Relaxed structures from a DFT study of Fe on Zr's site in ZrO2 (P42/nmc)

They can include metastable forms and reference structures, such as a clean host or a free molecule. Learned potentials proposed many of the starting structures, and made any amorphous part.

A periodic cell (1 Fe, 40 O and 19 Zr atoms, charge +6, net moment 2 μB), relaxed in HSE06 with forces of up to 0.15 eV/Å left:
60
Lattice="3.6008 7.2017 -5.2272 3.6008 7.2017 5.2272 7.2017 -3.6008 -5.2272" pbc="T T T"
O 9.862 2.786 -8.062
O 9.987 6.126 -7.938
O 7.961 4.508 -7.661
Zr 6.139 4.467 -6.592
Zr 9.675 4.49 -6.567
O 5.899 6.27 -5.714
O 13.422 10.033 -5.476
O 10.176 2.845 -5.428
O 6.164 2.721 -5.348
O 10.023 6.18 -5.276
O 8.197 1.067 -5.088
O 8.05 4.513 -5.082
O 8.097 8.006 -5.005
O 11.926 7.98 -5.037
Zr 4.34 6.297 -4.096
Zr 8.108 -0.722 -4.009
Zr 8.04 9.824 -3.96
Zr 8.108 2.784 -3.891
Zr 8.313 6.244 -3.904
Zr 11.664 9.9 -3.931
Zr 4.638 2.881 -3.73
Zr 11.717 6.425 -3.66
O 6.316 6.668 -3.353
O 9.887 2.709 -2.82
O 2.803 2.807 -2.778
O 6.17 9.49 -2.819
O 9.834 9.823 -2.81
O 6.401 2.767 -2.726
O 9.951 6.441 -2.667
O 8.101 0.859 -2.465
O 4.637 4.656 -2.47
O 7.971 11.633 -2.505
O 4.62 0.832 -2.365
O 8.128 4.635 -2.43
O 11.776 8.181 -2.398
O 8.073 8.004 -2.261
O 4.563 7.811 -2.069
Fe 6.383 7.723 -1.968
Zr 2.736 0.908 -1.357
Zr 6.233 11.943 -1.355
Zr 2.843 4.579 -1.318
Zr 10.033 8.242 -1.311
Zr 6.371 0.75 -1.229
Zr 6.393 4.341 -1.247
Zr 9.891 4.73 -1.184
O 6.38 6.41 -0.838
O 6.397 2.549 -0.16
O 2.72 2.749 -0.197
O 6.348 8.725 -0.199
O 9.748 6.579 -0.06
O 4.643 4.469 0.178
O 8.01 4.572 0.231
O 7.764 11.586 0.153
O 0.677 1.038 0.379
O 5.224 8.312 0.507
O 7.521 8.332 0.459
Zr 4.464 6.196 1.339
Zr 8.154 6.265 1.433
O 6.273 6.317 2.212
O 4.463 8.227 2.94

A periodic cell (1 Fe, 40 O and 19 Zr atoms, charge +6, net moment 4 μB), relaxed in HSE06 with forces of up to 0.29 eV/Å left:
60
Lattice="3.6008 7.2017 -5.2272 3.6008 7.2017 5.2272 7.2017 -3.6008 -5.2272" pbc="T T T"
O 9.854 2.745 -8.035
O 10.034 6.107 -7.908
O 8.013 4.51 -7.652
Zr 6.167 4.471 -6.601
Zr 9.721 4.469 -6.536
O 5.874 6.27 -5.736
O 10.13 2.827 -5.367
O 13.394 10.042 -5.437
O 6.166 2.718 -5.347
O 10.038 6.165 -5.25
O 8.194 1.062 -5.087
O 8.044 4.522 -5.081
O 8.124 8.001 -5.047
O 11.921 7.976 -5.031
Zr 4.342 6.291 -4.071
Zr 8.117 -0.713 -4.012
Zr 8.07 9.815 -3.961
Zr 8.111 2.786 -3.898
Zr 8.316 6.259 -3.896
Zr 11.672 9.903 -3.918
Zr 4.637 2.859 -3.746
Zr 11.713 6.416 -3.656
O 6.318 6.771 -3.452
O 9.865 2.743 -2.769
O 2.807 2.796 -2.782
O 6.216 9.542 -2.843
O 9.851 9.875 -2.8
O 6.394 2.744 -2.718
O 9.949 6.412 -2.645
O 8.111 0.857 -2.46
O 4.648 4.643 -2.478
O 7.97 11.665 -2.498
O 4.631 0.805 -2.385
O 8.092 4.654 -2.424
O 11.752 8.168 -2.394
O 8.094 8.04 -2.329
Fe 6.334 7.824 -2.059
O 4.6 7.725 -2.021
Zr 2.747 0.906 -1.35
Zr 2.837 4.582 -1.308
Zr 10.001 8.237 -1.318
Zr 6.231 11.955 -1.34
Zr 6.38 0.734 -1.218
Zr 6.375 4.297 -1.245
Zr 9.882 4.719 -1.184
O 6.252 6.453 -0.973
O 2.726 2.737 -0.207
O 6.354 8.738 -0.206
O 6.394 2.531 -0.144
O 9.746 6.577 -0.044
O 4.651 4.484 0.174
O 7.965 4.604 0.217
O 7.751 11.583 0.164
O 0.66 1.037 0.397
O 7.529 8.299 0.417
O 5.233 8.314 0.501
Zr 4.45 6.198 1.393
Zr 8.2 6.252 1.489
O 6.288 6.282 2.2
O 4.47 8.196 2.936

A periodic cell (1 Fe, 40 O and 19 Zr atoms, charge +5, net moment 3 μB), relaxed in HSE06 with forces of up to 0.15 eV/Å left:
60
Lattice="3.6008 7.2017 -5.2272 3.6008 7.2017 5.2272 7.2017 -3.6008 -5.2272" pbc="T T T"
O 9.849 2.737 -8.081
O 7.991 4.486 -7.673
Zr 6.224 4.418 -6.587
Zr 9.748 4.448 -6.611
O 6.255 6.198 -5.644
O 10.174 2.774 -5.43
O 13.454 10.037 -5.446
O 6.308 2.819 -5.323
O 10.038 6.172 -5.301
O 8.19 4.425 -5.095
O 8.127 0.96 -4.934
O 8.176 8.032 -4.935
O 11.885 8.056 -4.945
Zr 8.187 6.181 -4.067
Zr 4.359 6.24 -4.025
Zr 8.126 9.851 -3.994
Zr 8.144 -0.894 -3.936
Zr 8.094 2.721 -3.874
Zr 11.628 9.971 -3.909
Zr 4.617 2.68 -3.766
Zr 11.58 6.557 -3.57
O 6.31 6.587 -3.227
O 2.748 2.763 -2.854
O 9.868 2.677 -2.778
O 6.384 9.576 -2.805
O 9.833 9.806 -2.77
O 6.342 -1.01 -2.736
O 6.381 2.688 -2.708
O 9.717 6.57 -2.662
O 8.094 4.588 -2.467
O 8.049 11.742 -2.474
O 8.144 0.764 -2.354
O 4.611 4.605 -2.439
O 4.506 7.931 -2.261
O 4.551 0.878 -2.249
O 7.983 8.107 -2.176
O 11.744 8.148 -2.249
Fe 6.199 7.749 -1.922
Zr 2.641 0.895 -1.329
Zr 6.361 4.363 -1.273
Zr 2.835 4.539 -1.32
Zr 9.84 4.633 -1.268
Zr 6.265 11.904 -1.309
Zr 6.359 0.767 -1.223
Zr 9.942 8.181 -1.074
O 6.201 6.489 -0.746
O 5.988 8.971 -0.396
O 6.401 2.6 -0.166
O 2.762 2.752 -0.223
O 10.001 6.305 -0.103
O 4.683 4.471 0.199
O 7.97 4.621 0.204
O 7.796 11.556 0.18
O 0.981 0.892 0.262
O 8.354 8.149 0.418
O 5.098 8.503 0.393
Zr 4.446 6.175 1.356
Zr 8.193 6.389 1.389
O 6.268 6.492 2.152
O 4.374 8.258 2.829

A periodic cell (1 Fe, 40 O and 19 Zr atoms, charge +4, net moment 4 μB), relaxed in HSE06 with forces of up to 0.25 eV/Å left:
60
Lattice="3.6008 7.2017 -5.2272 3.6008 7.2017 5.2272 7.2017 -3.6008 -5.2272" pbc="T T T"
O 9.843 2.77 -8.11
O 8.013 4.553 -7.632
Zr 9.825 4.452 -6.652
Zr 6.253 4.519 -6.515
O 6.05 6.315 -5.568
O 10.208 2.802 -5.492
O 13.48 10.02 -5.532
O 6.151 2.701 -5.41
O 10.044 6.158 -5.313
O 8.084 4.479 -5.055
O 8.194 1.003 -5.035
O 8.141 8.002 -4.98
O 11.985 7.954 -5.022
Zr 4.346 6.377 -4.047
Zr 11.691 9.829 -3.994
Zr 8.177 -0.744 -3.873
Zr 8.139 2.745 -3.881
Zr 8.266 6.227 -3.934
Zr 8.02 9.806 -3.87
Zr 4.625 2.915 -3.743
Zr 11.683 6.421 -3.656
O 6.319 6.304 -3.067
O 9.956 2.601 -2.935
O 9.87 9.788 -2.872
O 6.362 -1.009 -2.756
O 2.773 2.782 -2.792
O 6.39 2.864 -2.828
O 6.295 10.083 -2.793
O 9.895 6.446 -2.713
O 8.184 11.756 -2.459
O 4.624 0.897 -2.381
O 8.034 0.964 -2.409
O 4.559 4.58 -2.381
O 8.194 4.567 -2.385
O 11.753 8.142 -2.364
O 4.607 7.929 -2.282
O 7.979 8.048 -2.3
Fe 6.293 7.528 -1.813
Zr 6.318 11.899 -1.468
Zr 2.739 0.902 -1.39
Zr 9.957 8.229 -1.351
Zr 6.401 4.349 -1.253
Zr 2.802 4.49 -1.261
Zr 6.341 0.729 -1.235
Zr 9.897 4.73 -1.159
O 6.261 6.226 -0.408
O 6.477 2.545 -0.252
O 2.705 2.661 -0.194
O 6.299 8.701 -0.233
O 9.635 6.584 -0.12
O 4.578 4.354 0.214
O 7.814 11.63 0.174
O 8.077 4.505 0.267
O 0.672 1.066 0.37
O 7.469 8.369 0.443
O 5.169 8.322 0.485
Zr 4.591 6.138 1.227
Zr 8.113 6.256 1.391
O 6.306 6.421 2.321
O 4.452 8.261 2.95

A periodic cell (1 Fe, 40 O and 19 Zr atoms, charge +3, net moment 5 μB), relaxed in HSE06 with forces of up to 0.39 eV/Å left:
60
Lattice="3.6008 7.2017 -5.2272 3.6008 7.2017 5.2272 7.2017 -3.6008 -5.2272" pbc="T T T"
O 9.843 2.728 -8.11
O 8.025 4.473 -7.641
Zr 9.812 4.475 -6.643
Zr 6.291 4.451 -6.549
O 10.266 2.822 -5.508
O 6.178 6.207 -5.545
O 13.515 9.996 -5.506
O 6.327 2.778 -5.381
O 10.039 6.203 -5.345
O 8.196 4.46 -5.052
O 11.908 8.05 -4.95
O 8.248 0.987 -4.931
O 8.12 8.012 -4.912
Zr 4.351 6.244 -4.032
Zr 8.205 6.198 -3.977
Zr 8.15 -0.839 -3.931
Zr 8.078 2.716 -3.855
Zr 8.031 9.819 -3.894
Zr 11.634 9.925 -3.927
Zr 4.6 2.714 -3.781
Zr 11.616 6.547 -3.596
O 6.31 6.329 -3.025
O 9.922 2.625 -2.889
O 2.738 2.767 -2.871
O 6.296 10.107 -2.851
O 6.328 -0.981 -2.791
O 6.337 2.784 -2.769
O 9.83 9.801 -2.81
O 9.8 6.462 -2.716
O 8.137 4.537 -2.393
O 4.551 4.586 -2.393
O 8.177 11.812 -2.435
O 4.546 0.917 -2.26
O 8.03 0.943 -2.34
O 4.557 7.982 -2.348
O 7.928 8.127 -2.259
O 11.697 8.137 -2.252
Fe 6.247 7.618 -1.811
Zr 6.297 11.86 -1.448
Zr 2.649 0.863 -1.321
Zr 2.782 4.522 -1.275
Zr 6.315 0.802 -1.226
Zr 6.345 4.411 -1.245
Zr 9.905 4.609 -1.247
Zr 9.772 8.176 -1.203
O 6.231 6.319 -0.402
O 5.967 8.962 -0.427
O 2.731 2.679 -0.256
O 6.402 2.607 -0.195
O 9.957 6.356 -0.169
O 4.576 4.395 0.231
O 7.783 11.528 0.178
O 0.925 0.919 0.268
O 8.057 4.549 0.25
O 8.284 8.169 0.385
O 5.076 8.486 0.36
Zr 4.561 6.151 1.275
Zr 8.149 6.375 1.317
O 6.326 6.465 2.268
O 4.43 8.217 2.836

A periodic cell (1 Fe, 40 O and 19 Zr atoms, charge +1, net moment 3 μB), relaxed in HSE06:
60
Lattice="3.6008 7.2017 -5.2272 3.6008 7.2017 5.2272 7.2017 -3.6008 -5.2272" pbc="T T T"
O 9.952 2.836 -8.133
O 8.035 4.474 -7.624
Zr 9.84 4.507 -6.55
Zr 6.277 4.468 -6.54
O 6.302 6.273 -5.561
O 6.291 2.691 -5.512
O 9.917 2.708 -5.512
O 9.876 6.304 -5.507
O 13.531 9.879 -5.519
O 8.078 0.931 -5.03
O 4.494 4.458 -5.047
O 8.129 4.467 -5.029
O 11.696 8.119 -4.99
O 8.029 8.107 -4.75
Zr 8.124 -0.815 -3.964
Zr 4.527 6.195 -3.978
Zr 8.084 6.214 -3.964
Zr 8.08 10.007 -3.979
Zr 4.497 2.713 -3.932
Zr 8.104 2.699 -3.922
Zr 11.694 6.358 -3.915
Zr 11.704 9.901 -3.927
O 6.304 6.047 -2.997
O 6.303 10.153 -2.998
O 6.355 -1.081 -2.902
O 2.698 2.616 -2.931
O 9.909 2.637 -2.911
O 6.299 2.759 -2.912
O 9.853 6.479 -2.901
O 9.856 9.761 -2.906
O 8.037 0.921 -2.385
O 4.448 4.468 -2.422
O 8.172 4.477 -2.386
O 11.775 8.125 -2.398
O 8.16 11.732 -2.422
O 4.554 0.862 -2.273
O 4.712 8.094 -1.999
O 7.896 8.106 -1.997
Zr 6.302 4.542 -1.395
Zr 6.306 11.66 -1.396
Zr 2.704 0.899 -1.327
Zr 6.33 0.929 -1.262
Zr 2.73 4.532 -1.313
Zr 9.879 4.469 -1.261
Zr 9.969 8.094 -1.324
Fe 6.302 8.1 -0.91
O 2.706 2.726 -0.335
O 6.279 2.721 -0.292
O 6.32 6.294 -0.296
O 9.934 6.296 -0.28
O 6.287 9.906 -0.296
O 4.511 4.542 0.18
O 8.112 4.481 0.237
O 4.535 8.12 0.311
O 8.071 8.081 0.31
O 0.977 0.893 0.478
Zr 8.115 6.242 1.312
Zr 4.509 6.286 1.296
O 6.308 6.381 2.297
O 4.454 8.134 2.957

A periodic cell (1 Fe, 40 O and 19 Zr atoms, net moment 4 μB), relaxed in HSE06 with forces of up to 0.19 eV/Å left:
60
Lattice="3.6008 7.2017 -5.2272 3.6008 7.2017 5.2272 7.2017 -3.6008 -5.2272" pbc="T T T"
O 9.92 2.697 -8.146
O 8.143 4.504 -7.571
Zr 6.377 4.496 -6.571
Zr 9.98 4.532 -6.505
O 9.891 2.67 -5.54
O 6.354 2.76 -5.496
O 6.306 6.26 -5.515
O 9.897 6.377 -5.491
O 13.53 9.96 -5.521
O 8.081 0.905 -4.974
O 4.38 4.461 -4.993
O 11.83 8.086 -4.998
O 8.179 4.523 -4.943
O 8.037 8.116 -4.931
Zr 8.109 -0.895 -3.954
Zr 4.486 6.28 -3.962
Zr 8.151 9.922 -3.956
Zr 4.641 2.702 -3.909
Zr 8.163 2.696 -3.949
Zr 8.098 6.313 -3.918
Zr 11.614 6.308 -3.924
Zr 11.72 9.888 -3.943
O 6.335 10.118 -3.024
O 6.347 -0.898 -2.872
O 9.956 2.682 -2.907
O 6.38 2.781 -2.863
O 6.292 6.251 -2.912
O 9.876 6.357 -2.855
O 9.918 9.872 -2.884
O 8.111 0.968 -2.374
O 4.512 4.474 -2.355
O 11.706 8.092 -2.369
O 8.201 11.777 -2.369
O 4.555 0.985 -2.311
O 8.146 4.539 -2.324
O 4.563 8.103 -2.349
O 8.047 8.108 -2.331
Fe 6.303 7.885 -1.535
Zr 2.691 4.543 -1.378
Zr 6.362 11.77 -1.397
Zr 2.737 0.868 -1.307
Zr 6.361 0.929 -1.335
Zr 6.324 4.529 -1.298
Zr 9.933 4.525 -1.334
Zr 9.856 8.112 -1.288
O 6.305 9.724 -0.75
O 2.732 2.736 -0.431
O 6.341 2.68 -0.26
O 9.948 6.265 -0.267
O 6.314 6.415 -0.31
O 0.993 0.9 0.283
O 4.613 4.53 0.255
O 8.045 4.522 0.285
O 4.289 8.118 0.333
O 8.355 8.114 0.336
Zr 4.578 6.329 1.275
Zr 8.162 6.327 1.287
O 6.32 9.884 1.991
O 6.369 6.396 2.316
O 4.526 8.159 2.902

A periodic cell (1 Fe, 40 O and 19 Zr atoms, charge -4, net moment 4 μB), relaxed in HSE06:
60
Lattice="3.6008 7.2017 -5.2272 3.6008 7.2017 5.2272 7.2017 -3.6008 -5.2272" pbc="T T T"
O 9.857 2.352 -8.409
O 8.178 4.43 -7.64
Zr 6.322 4.518 -6.515
Zr 9.961 4.798 -6.461
O 9.622 2.776 -5.795
O 13.76 9.849 -5.759
O 6.448 2.705 -5.581
O 6.14 6.32 -5.555
O 9.638 6.548 -5.343
O 8.042 0.819 -4.967
O 8.012 4.633 -4.977
O 11.792 8.185 -5.039
O 4.56 4.382 -4.941
O 7.703 8.163 -4.625
Zr 8.126 2.728 -4.081
Zr 4.468 6.336 -4.062
Zr 11.693 6.314 -4.094
Zr 8.038 10.068 -3.989
Zr 11.552 9.88 -3.83
Zr 8.134 -0.916 -3.699
Zr 4.428 2.666 -3.745
Zr 8.094 6.348 -3.746
O 9.945 3.027 -3.198
O 6.377 2.749 -2.909
O 6.179 6.07 -2.935
O 9.985 6.177 -2.871
O 9.763 10.003 -2.87
O 6.23 -0.763 -2.822
O 2.56 2.758 -2.816
O 6.365 9.923 -2.782
O 8.297 1.159 -2.483
O 4.344 7.951 -2.494
O 11.524 8.165 -2.384
O 8.061 11.832 -2.357
O 8.097 4.57 -2.31
O 4.45 4.314 -2.244
O 4.527 1.166 -2.052
O 8.089 7.813 -2.104
Zr 9.979 4.428 -1.454
Zr 6.547 0.932 -1.415
Zr 2.562 4.568 -1.41
Fe 6.193 8.046 -1.42
Zr 6.272 4.54 -1.343
Zr 2.74 1.01 -1.154
Zr 9.826 8.003 -1.153
Zr 6.312 11.441 -1.192
O 9.822 6.157 -0.254
O 6.197 2.658 -0.228
O 2.73 2.849 -0.211
O 6.389 6.322 -0.209
O 6.422 9.737 -0.066
O 8.085 4.348 0.217
O 0.944 1.004 0.257
O 4.488 4.654 0.264
O 4.264 8.089 0.26
O 8.439 8.076 0.58
Zr 8.119 6.155 1.181
Zr 4.66 6.381 1.382
O 6.454 6.272 2.377
O 4.64 8.008 2.879

A periodic cell (40 O and 20 Zr atoms), relaxed in HSE06:
60
Lattice="3.6008 7.2017 -5.2272 3.6008 7.2017 5.2272 7.2017 -3.6008 -5.2272" pbc="T T T"
O 9.891 2.721 -8.121
O 8.085 4.507 -7.549
Zr 6.288 4.519 -6.527
Zr 9.895 4.507 -6.536
O 6.267 2.718 -5.508
O 9.895 2.706 -5.505
O 6.274 6.308 -5.498
O 9.892 6.306 -5.506
O 13.474 9.919 -5.506
O 8.07 0.917 -4.935
O 4.458 4.517 -4.933
O 8.092 4.511 -4.938
O 8.074 8.106 -4.936
O 11.7 8.106 -4.937
Zr 8.096 -0.884 -3.914
Zr 4.496 2.715 -3.92
Zr 8.099 2.715 -3.909
Zr 4.496 6.32 -3.906
Zr 8.096 6.307 -3.908
Zr 11.699 6.305 -3.914
Zr 8.095 9.904 -3.909
Zr 11.696 9.91 -3.919
O 6.293 -0.91 -2.893
O 2.698 2.698 -2.888
O 6.294 2.729 -2.893
O 9.897 2.697 -2.89
O 6.297 6.296 -2.89
O 9.895 6.321 -2.895
O 6.291 9.915 -2.894
O 9.895 9.891 -2.896
O 4.499 0.902 -2.323
O 8.09 0.904 -2.322
O 4.491 4.516 -2.321
O 8.102 4.508 -2.32
O 4.497 8.098 -2.325
O 8.091 8.111 -2.325
O 11.705 8.107 -2.321
O 8.096 11.706 -2.324
Zr 2.696 0.913 -1.301
Zr 6.296 0.9 -1.296
Zr 2.698 4.509 -1.299
Zr 6.297 4.506 -1.302
Zr 9.901 4.52 -1.296
Zr 6.294 8.106 -1.297
Zr 9.902 8.119 -1.307
Zr 6.297 11.717 -1.294
O 2.68 2.713 -0.275
O 6.292 2.699 -0.283
O 6.288 6.31 -0.273
O 9.877 6.316 -0.28
O 6.283 9.906 -0.282
O 0.879 0.914 0.289
O 4.498 4.505 0.289
O 8.071 4.512 0.293
O 4.484 8.107 0.289
O 8.082 8.114 0.291
Zr 4.495 6.304 1.309
Zr 8.092 6.313 1.311
O 6.29 6.32 2.34
O 4.492 8.119 2.901

A periodic cell (1 Fe, 40 O and 19 Zr atoms, charge +6, net moment 2 μB), relaxed in DD-RSH-CAM with forces of up to 0.13 eV/Å left:
60
Lattice="3.6008 7.2017 -5.2272 3.6008 7.2017 5.2272 7.2017 -3.6008 -5.2272" pbc="T T T"
O 9.87 2.706 -8.077
O 9.986 6.089 -7.922
O 7.939 4.44 -7.656
Zr 9.666 4.454 -6.559
Zr 6.121 4.473 -6.513
O 5.902 6.297 -5.699
O 13.413 9.994 -5.476
O 10.16 2.831 -5.426
O 6.177 2.685 -5.322
O 10.005 6.159 -5.263
O 8.204 1.048 -5.085
O 8.016 4.512 -5.061
O 11.951 7.933 -5.05
O 8.046 7.986 -5.042
Zr 8.008 9.86 -4.062
Zr 8.1 -0.691 -3.992
Zr 4.447 6.318 -4.046
Zr 11.795 9.827 -4.03
Zr 8.053 2.77 -3.862
Zr 8.259 6.218 -3.906
Zr 4.604 2.862 -3.755
Zr 11.666 6.384 -3.651
O 6.372 6.557 -3.213
O 9.854 2.633 -2.834
O 2.772 2.758 -2.813
O 6.201 9.827 -2.834
O 9.838 9.892 -2.767
O 6.341 2.772 -2.725
O 9.886 6.404 -2.633
O 8.016 0.902 -2.451
O 4.607 4.605 -2.451
O 8.033 11.721 -2.487
O 4.622 0.794 -2.373
O 8.149 4.54 -2.423
O 11.745 8.148 -2.42
O 8.288 8.409 -2.41
O 4.479 7.876 -2.113
Fe 6.439 8.038 -1.992
Zr 2.748 0.901 -1.38
Zr 6.239 11.888 -1.424
Zr 6.381 4.307 -1.26
Zr 2.836 4.601 -1.337
Zr 10.055 8.196 -1.284
Zr 6.329 0.725 -1.211
Zr 9.875 4.699 -1.167
O 6.422 6.385 -0.921
O 2.75 2.737 -0.241
O 6.382 2.521 -0.147
O 6.342 8.761 -0.1
O 9.743 6.565 -0.044
O 7.825 11.594 0.147
O 4.659 4.503 0.168
O 8.021 4.543 0.225
O 0.69 1.042 0.421
O 7.533 8.274 0.44
O 5.213 8.283 0.531
Zr 4.443 6.199 1.39
Zr 8.171 6.215 1.481
O 6.292 6.332 2.193
O 4.426 8.177 2.935

A periodic cell (1 Fe, 40 O and 19 Zr atoms, charge +5, net moment 3 μB), relaxed in DD-RSH-CAM with forces of up to 0.22 eV/Å left:
60
Lattice="3.6008 7.2017 -5.2272 3.6008 7.2017 5.2272 7.2017 -3.6008 -5.2272" pbc="T T T"
O 9.996 2.864 -8.052
O 7.95 4.408 -7.636
Zr 6.173 4.4 -6.606
Zr 9.65 4.547 -6.558
O 5.967 6.197 -5.755
O 6.378 2.806 -5.366
O 10.041 2.841 -5.362
O 13.526 9.995 -5.436
O 10.031 6.245 -5.3
O 8.105 4.584 -5.035
O 8.126 0.973 -4.894
O 8.072 8.041 -4.857
O 11.87 8.131 -4.928
Zr 4.495 6.165 -4.135
Zr 8.091 9.972 -4.078
Zr 8.081 -0.852 -3.897
Zr 8.11 2.825 -3.948
Zr 8.288 6.275 -3.861
Zr 11.642 9.98 -3.901
Zr 4.629 2.634 -3.75
Zr 11.698 6.555 -3.667
O 6.324 6.382 -3.132
O 2.739 2.674 -2.901
O 6.364 9.64 -2.879
O 9.809 2.616 -2.753
O 9.771 9.749 -2.793
O 6.246 -0.968 -2.733
O 6.424 2.696 -2.742
O 9.972 6.417 -2.66
O 4.588 4.522 -2.453
O 8.026 11.719 -2.515
O 8.178 4.574 -2.407
O 8.109 0.659 -2.267
O 4.337 7.981 -2.267
O 11.831 8.227 -2.292
O 4.534 0.916 -2.238
O 8.158 7.906 -2.158
Fe 6.231 7.931 -1.958
Zr 2.637 0.934 -1.298
Zr 6.393 4.372 -1.327
Zr 2.878 4.621 -1.3
Zr 6.244 11.885 -1.316
Zr 6.33 0.794 -1.228
Zr 9.928 4.6 -1.228
Zr 10.041 8.182 -1.101
O 6.396 6.431 -0.75
O 2.799 2.809 -0.288
O 5.734 9.032 -0.31
O 6.338 2.64 -0.173
O 9.996 6.314 -0.108
O 4.648 4.585 0.149
O 7.797 11.458 0.143
O 8.023 4.56 0.231
O 1.01 0.943 0.307
O 8.351 8.164 0.379
O 4.955 8.333 0.419
Zr 8.188 6.387 1.308
Zr 4.397 6.215 1.444
O 6.297 6.387 2.023
O 4.436 8.062 2.868

A periodic cell (1 Fe, 40 O and 19 Zr atoms, charge +4, net moment 4 μB), relaxed in DD-RSH-CAM with forces of up to 0.13 eV/Å left:
60
Lattice="3.6008 7.2017 -5.2272 3.6008 7.2017 5.2272 7.2017 -3.6008 -5.2272" pbc="T T T"
O 9.84 2.733 -8.091
O 8.045 4.514 -7.618
Zr 6.275 4.419 -6.564
Zr 9.785 4.457 -6.582
Zr 9.957 7.948 -6.421
O 6.092 6.207 -5.684
O 10.231 2.798 -5.459
O 13.441 10.022 -5.475
O 6.304 2.77 -5.371
O 10.039 6.177 -5.297
O 8.166 4.463 -5.028
O 8.238 0.984 -4.91
O 8.144 7.994 -4.925
O 11.88 8.066 -4.918
Zr 8.17 -0.849 -3.959
Zr 4.37 6.256 -4.024
Zr 8.087 2.72 -3.852
Zr 8.234 6.209 -3.922
Zr 8.099 9.79 -3.919
Zr 11.656 9.97 -3.927
Zr 4.657 -0.813 -3.805
Zr 4.603 2.693 -3.799
Zr 11.639 6.553 -3.569
O 6.307 6.486 -3.18
O 2.769 2.743 -2.859
O 6.315 9.855 -2.851
O 9.896 2.642 -2.825
O 6.342 2.737 -2.76
O 9.875 9.854 -2.81
O 6.392 -0.994 -2.721
O 9.842 6.413 -2.668
O 8.114 4.549 -2.382
O 4.587 4.603 -2.382
O 4.501 7.973 -2.376
O 8.112 11.769 -2.418
O 4.573 0.84 -2.252
O 8.083 0.887 -2.321
O 8.063 8.11 -2.289
O 11.717 8.116 -2.222
Fe 6.277 7.907 -1.995
Zr 6.275 11.892 -1.363
Zr 2.655 0.87 -1.35
Zr 6.353 4.303 -1.267
Zr 2.809 4.515 -1.275
Zr 9.931 4.628 -1.253
Zr 9.813 8.158 -1.172
O 5.992 6.39 -0.607
O 5.958 9.071 -0.425
O 2.724 2.677 -0.265
O 6.396 2.576 -0.187
O 9.96 6.347 -0.114
O 0.896 0.921 0.24
O 4.588 4.379 0.24
O 7.927 4.636 0.25
O 7.764 11.542 0.214
O 5.098 8.546 0.343
O 8.271 8.14 0.39
Zr 4.497 6.113 1.337
O 6.318 6.465 2.091
O 4.438 8.196 2.821

A periodic cell (1 Fe, 40 O and 19 Zr atoms, charge +3, net moment 3 μB), relaxed in DD-RSH-CAM with forces of up to 0.21 eV/Å left:
60
Lattice="3.6008 7.2017 -5.2272 3.6008 7.2017 5.2272 7.2017 -3.6008 -5.2272" pbc="T T T"
O 9.829 2.72 -8.127
O 8.023 4.474 -7.634
Zr 9.811 4.465 -6.654
Zr 6.291 4.452 -6.549
O 6.182 6.208 -5.56
O 10.282 2.814 -5.521
O 13.531 10.002 -5.519
O 6.322 2.784 -5.388
O 10.024 6.196 -5.359
O 8.201 4.453 -5.041
O 8.25 0.984 -4.919
O 8.125 8.009 -4.907
O 11.901 8.057 -4.933
Zr 8.215 6.198 -3.976
Zr 4.343 6.258 -4.028
Zr 8.146 -0.842 -3.937
Zr 8.076 2.714 -3.856
Zr 8.031 9.801 -3.886
Zr 11.625 9.932 -3.932
Zr 4.597 2.725 -3.777
Zr 11.617 6.569 -3.577
O 6.309 6.318 -3.051
O 9.922 2.611 -2.898
O 2.739 2.775 -2.874
O 6.291 10.109 -2.865
O 6.327 -0.981 -2.801
O 6.335 2.787 -2.782
O 9.832 9.81 -2.819
O 9.802 6.462 -2.723
O 8.146 4.534 -2.382
O 4.552 4.577 -2.377
O 4.532 7.971 -2.366
O 8.172 11.813 -2.427
O 8.025 0.951 -2.329
O 7.952 8.136 -2.266
O 4.547 0.918 -2.248
O 11.696 8.133 -2.236
Fe 6.248 7.617 -1.78
Zr 6.293 11.874 -1.45
Zr 2.645 0.865 -1.329
Zr 2.791 4.512 -1.277
Zr 6.314 0.799 -1.219
Zr 6.348 4.402 -1.248
Zr 9.909 4.619 -1.248
Zr 9.759 8.179 -1.204
O 6.218 6.301 -0.395
O 5.965 8.99 -0.411
O 2.727 2.673 -0.266
O 6.406 2.608 -0.209
O 9.953 6.358 -0.18
O 4.576 4.374 0.239
O 7.783 11.54 0.19
O 0.924 0.921 0.262
O 8.06 4.549 0.258
O 8.296 8.169 0.402
O 5.092 8.516 0.373
Zr 4.565 6.115 1.275
Zr 8.149 6.37 1.319
O 6.326 6.463 2.258
O 4.43 8.228 2.839

A periodic cell (1 Fe, 40 O and 19 Zr atoms, net moment 4 μB), relaxed in DD-RSH-CAM with forces of up to 0.26 eV/Å left:
60
Lattice="3.6008 7.2017 -5.2272 3.6008 7.2017 5.2272 7.2017 -3.6008 -5.2272" pbc="T T T"
O 9.915 2.688 -8.162
O 8.147 4.511 -7.556
Zr 6.377 4.494 -6.571
Zr 9.985 4.53 -6.507
O 9.892 2.668 -5.554
O 6.351 2.76 -5.504
O 6.311 6.258 -5.533
O 9.902 6.377 -5.499
O 13.54 9.968 -5.533
O 8.081 0.901 -4.962
O 4.381 4.464 -4.981
O 11.825 8.089 -4.984
O 8.184 4.518 -4.93
O 8.033 8.113 -4.923
Zr 8.165 2.691 -3.95
Zr 4.484 6.281 -3.963
Zr 8.115 -0.897 -3.945
Zr 4.649 2.706 -3.901
Zr 8.098 6.311 -3.92
Zr 11.607 6.311 -3.923
Zr 8.144 9.916 -3.95
Zr 11.715 9.888 -3.94
O 6.333 10.115 -3.028
O 6.344 -0.887 -2.882
O 9.958 2.683 -2.917
O 6.387 2.783 -2.868
O 6.292 6.254 -2.927
O 9.876 6.351 -2.863
O 9.918 9.886 -2.894
O 8.115 0.977 -2.356
O 11.697 8.092 -2.355
O 8.199 11.788 -2.355
O 4.555 0.997 -2.299
O 4.515 4.472 -2.343
O 8.146 4.545 -2.309
O 4.551 8.094 -2.344
O 8.058 8.097 -2.326
Fe 6.304 7.849 -1.56
Zr 2.689 4.541 -1.382
Zr 6.365 11.798 -1.402
Zr 2.735 0.866 -1.305
Zr 6.361 0.928 -1.335
Zr 6.324 4.518 -1.289
Zr 9.932 4.537 -1.337
Zr 9.849 8.111 -1.286
O 6.297 9.728 -0.763
O 2.733 2.735 -0.451
O 6.338 2.677 -0.265
O 9.944 6.268 -0.273
O 6.307 6.394 -0.316
O 1.003 0.901 0.292
O 4.612 4.522 0.271
O 8.047 4.518 0.301
O 4.289 8.117 0.344
O 8.352 8.119 0.349
Zr 4.583 6.325 1.272
Zr 8.161 6.325 1.287
O 6.319 9.891 1.953
O 6.37 6.401 2.305
O 4.528 8.167 2.912
